At the DFT (LDA) level, BAl₃N₄ (space group Cm) shows an average volume per atom of 9.0 Å³ per atom.
According to PET-MAD-S 1.6 (machine-learned potential), stannite-type Cu₂ZnGeSe₄ has an average volume per atom of 21.8 Å³ per atom. As measured, it has a volume of 21.73 Å³/atom (diffraction).
At the r2SCAN+rVV10 level, the platinum telluride PtTe₂ (space group P3̄m1) (pressurized to 1.5 GPa) (remark: doubtful) shows an average Fermi velocity of 5.766 10⁵ m/s.
According to GW (G0W0@PBE), the zirconium bromide ZrBr₄ (space group P2/c) (under biaxial strain of +3% in the (001) plane) has a calculated minimum vertical band gap of 4.936 eV.
According to DFT (LDA), VNbCo6 (space group P4/mmm) has an electronic density of states near the Fermi level (within about 0.2 eV) of 0.947 states/eV per atom.
According to DFT-PBE, TlGaBi2 (space group P3m1) has an average volume per atom of 38.1 Å³ per atom.
According to DFT-PBE, TaSn4S9Se (space group P3m1) (remark: doubtful: it includes the strain energy of another functional's geometry) has a heat of formation of -0.40 eV per atom.
According to DFT-PBE, ordered W₀.₅Mo₀.₅C (space group R3̄m) (remark: doubtful: it includes the strain energy of another functional's geometry) has a heat of formation of 0.15 eV per atom.
According to DFT-PBEsol, Mn2AuAl (space group Pmmm) has an average volume per atom of 14.1 Å³ per atom.
At the DFT (LDA) level, ordered HfS₀.₅Se₁.₅ (space group P1) (lattice parameters set to Pt₂SSe₃ values) shows an electronic density of states near the Fermi level (within about 0.2 eV) of 0.135 states/eV per atom.
At the GLLB-SC level, ordered WS₁.₅Se₀.₅ (space group Cm) (pressurized to 3 GPa) shows a calculated minimum vertical band gap of 1.789 eV.
According to DFT-PBE, wurtzite GaP (space group P63mc) has an average electron effective mass of 0.18 mₑ. Measurements on GaP (F-43m) find an electron mass of 0.34 m_e (minimum on [100] axis, liquid-helium temperature).
According to BLYP, InBAlN₃ (space group P3m1) has a harmonic mean of the directional hole effective masses of 0.571 mₑ.
At the WC level, Mg₂PtPb intermetallic (space group P6₃/mmc) (pressurized to 1 GPa) shows an average volume per atom of 20.6 Å³ per atom.
According to DFT-PBEsol, the lead zirconium titanium oxide Pb₂ZrTiO₆ (space group P4/mmm) has an average volume per atom of 13.2 Å³ per atom.
At the RPBE level, Ru (under biaxial strain of -1.6% in the (101̄0) plane) shows an electronic density of states near the Fermi level (within about 0.2 eV) of 0.797 states/eV per atom and an average Fermi velocity of 6.809 10⁵ m/s.
At the DFT (LDA) level, the titanium vanadium oxide TiVO₄ (space group I4̄m2) shows a total magnetic moment per atom of 0.15 μ_B/atom.
According to DFT-PBEsol, WTeMoO9 (space group P2/m) has a theoretical density of 5.149 g/cc, a mean NN distance of 1.896 Å, a length of lattice vector a of 7.341 Å, a lattice parameter b of 3.799 Å, a unit-cell edge length c of 7.344 Å and a β (conventional cell) of 119.7 °.
At the DFT (r2SCAN) level, the hafnium tantalum niobium silicide HfTa₂Nb₂Si₅ (space group R3m) shows an average volume per atom of 17.3 Å³ per atom.
At the DFT (LDA) level, the hafnium nitride Hf₃N₂ (space group R3m) shows an electronic density of states near the Fermi level (within about 0.2 eV) of 0.610 states/eV per atom.
At the DFT-PBEsol level, W₂TeO₉ (space group Cmmm) (remark: doubtful) shows a harmonic mean of the directional hole effective masses of 1.673 mₑ.
At the DFT-PBE level, vacancy-ordered double perovskite Cs₂TiCl₆ (pressurized to 3 GPa) (remark: without LO-TO splitting) shows a top zone-centre optical mode of 327 1/cm.
According to DFT-PBEsol, In₂Al₂S₅O (space group C2) (uniaxial [100] strain of +2%, laterally clamped) has a calculated bandgap of 0.62 eV.
At the SevenNet-l3i5 (machine-learned potential) level, Ru₅Cu₃ intermetallic (space group Im3̄m) shows a heat of formation of 0.40 eV per atom.